First-principles data

Within DFT (r2SCAN), NbRe in Cmmm is found to have a volume of 16.1 Å3/atom.
Within hybrid DFT (HSE06), Cs2CaTe2 in Ibam is found to have a volume of 50.9 Å3/atom.
Os2BeGa in Fm-3m (no spin) was studied in DFT (r2SCAN), where its volume equals 12.4 Å3/atom.
Within r²SCANh, B16CoP16Si31 in C2 is found to have a volume of 15.1 Å3/atom.
Within DFT (r2SCAN), Hf4N5Sr in I4/m is found to have a volume of 12.5 Å3/atom.
Ca3Co2O6 in R-3c was studied in DFT (r2SCAN), where its volume equals 11.1 Å3/atom.
Ho5Tl4 in P6_3/mcm was studied in DFT (r2SCAN), where its volume equals 27.1 Å3/atom.
Ca2HgSe5Zn2 in I-4m2 was studied in r²SCAN+rVV10, where its volume equals 28.2 Å3/atom.
In the lab, HfB2 (P6/mmm) shows a volume of 9.90 Å³/atom (diffraction). AlB2-type hafnium diboride (treated as non-magnetic) was studied in DFT (r2SCAN), where its volume equals 9.9 Å3/atom.
Within DFT (r2SCAN), HfMg6S8 in Fm-3m is found to have a volume of 18.9 Å3/atom.
chalcopyrite-type CuN2P was studied in HSE06+D3, where its volume equals 9.3 Å3/atom.
Within DFT (r2SCAN), terbium trialuminide in R-3m is found to have a volume of 19.4 Å3/atom.
Experiment gives Os2Si2Tb (I4/mmm) a volume of 16.62 Å³/atom (diffraction). Within DFT (r2SCAN), Os2Si2Tb in I4/mmm is found to have a volume of 16.7 Å3/atom.
Within OFR2, Ga3MnRu4 in I4/mmm is found to have a volume of 13.2 Å3/atom.
Cd3GeK2P4 in Cm was studied in DFT (r2SCAN), where its volume equals 25.2 Å3/atom.
LiNaO12W4 in Amm2 was studied in DFT (r2SCAN), where its volume equals 12.3 Å3/atom.